Calculated properties

NaCl-type lithium hydride | r2SCAN | shear modulus of elasticity: 44.5 GPa | Young's modulus (Y): 94.7 GPa | Poisson's ratio: 0.07 | theoretical density: 0.82 g cm⁻³ | bulk modulus −V(∂P/∂V): 36.3 GPa | elastic anisotropy (universal index): 0.17; vs observed: shear modulus = 36.5 GPa (polycrystal, 298 K, 7Li isotope, Voigt average of single-crystal constants, ultrasound), Young's modulus = 76 GPa (polycrystal, 298 K, 7Li isotope, ultrasound), Poisson's ratio = 0.106 (isotropic average of measured elastic constants), density = 0.8 g/cm³ (rock-salt), bulk modulus = 33.1 GPa (0 K, adiabatic, 7Li isotope)
TaRh2Ir (P4/mmm) | r2SCAN | V/N: 14.6 Å^3/atom
HfZrIr (Pnma), 193Ir Mössbauer parameters | r2SCAN | Ir isomer shift relative to Ir metal: 2.40 mm/s
Y10C3Bi4 (I4/mmm) | r2SCAN+rVV10 | shear modulus of elasticity: 42.2 GPa | Young's modulus (Y): 107 GPa | Poisson's ratio: 0.26 | theoretical density: 6.98 g cm⁻³ | bulk modulus −V(∂P/∂V): 74.9 GPa | elastic anisotropy (universal index): 0.63
NbFe2Pd9 (P4/mmm) | r2SCAN (remark: metallic, and in good metals electrons carry most of the heat) | bulk/shear modulus ratio: 2.38 | longitudinal wave velocity: 5.23 km s⁻¹ | transverse sound velocity: 2.72 km s⁻¹ | average sound speed v_avg: 3.04 km s⁻¹ | Debye temperature (Θ_D): 369 K | amorphous limit of the lattice thermal conductivity: 0.99 W/mK
TiTaRh (C2/m) | r2SCAN | unscreened plasma frequency: 4.69 eV | root-mean-square Fermi velocity: 4.56 ×10⁵ m/s | interconnect figure of merit ρλ: 11.1 ×10⁻¹⁶ Ω m² | lowest Drude plasma frequency: 3.87 eV | ω_p,max: 5.46 eV | ρλ product along the best axis: 8.22 ×10⁻¹⁶ Ω m²
Zr5Al11 (P4mm) | r2SCAN | unscreened intraband plasma energy: 3.38 eV | minimum Drude plasma frequency over polarization directions: 1.91 eV | lowest plasmon energy ħω_pl: 16.40 eV | α_s (opaque sample): 43 % | visible light transmittance of a 10 nm film: 18 % | spectral width of the indefinite-permittivity range: 0.00 eV
Ti5CoSb2 (I4/mcm) | r2SCAN | size of the Sb NMR quadrupolar coupling C_Q: 184 MHz | highest NQR transition frequency for Sb: 50.1 MHz
calcium sulfite (P21/m) | r2SCAN | energy separation between the two highest valence bands: 0.04 eV
UI3Cl (C2/m) | r2SCAN+rVV10 | energy above the convex hull: 10 meV/atom | cohesive energy E_c: 3.67 eV/atom | theoretical density: 5.67 g cm⁻³ | formation energy E_f calculated with spin–orbit coupling (SOC): -1.323 eV/atom
bcc antimony | r2SCAN+rVV10 | unscreened intraband plasma energy: 11.67 eV | lowest plasmon energy ħω_pl: 16.00 eV | plasmonic figure of merit −ε′/ε″ at 633 nm: 1.4 | α_s (opaque sample): 13 % | visible light transmittance of a 10 nm film: 9 % | absorptive part ε_2 of the interband dielectric function averaged from 800 to 2500 nm: 22
CsBa(BH4)3 (P21212) | r2SCAN | H 1s orbital occupancy per atom: 1.0 | occupied H 1s band center relative to the valence band maximum: -1.82 eV
AgSeCl5 (C2/c) | r2SCAN+rVV10 | V/N: 26.4 Å^3/atom
YPdSi2 (Pnma) | r2SCAN | imaginary dielectric function ε_2 (interband only) at 0.5 eV: 25 | imaginary dielectric function ε_2 (interband only) at 0.75 eV: 27 | imaginary dielectric function ε_2 (interband only) at 1 eV: 22 | imaginary dielectric function ε_2 (interband only) at 1.25 eV: 23 | imaginary dielectric function ε_2 (interband only) at 1.5 eV: 23 | imaginary dielectric function ε_2 (interband only) at 2 eV: 21
PaCuGe (P-6m2) | r2SCAN | volume-normalized absorption cross section of a small nanosphere in water (400–700 nm): 16 μm²/μm³ | volume-normalized absorption cross section of a small nanosphere in water (700–1350 nm): 4.8 μm²/μm³
TaFeRhZn (F-43m) | r2SCAN | position of the reflectivity dip: 510 nm | R_min at the reflectivity dip: 47 %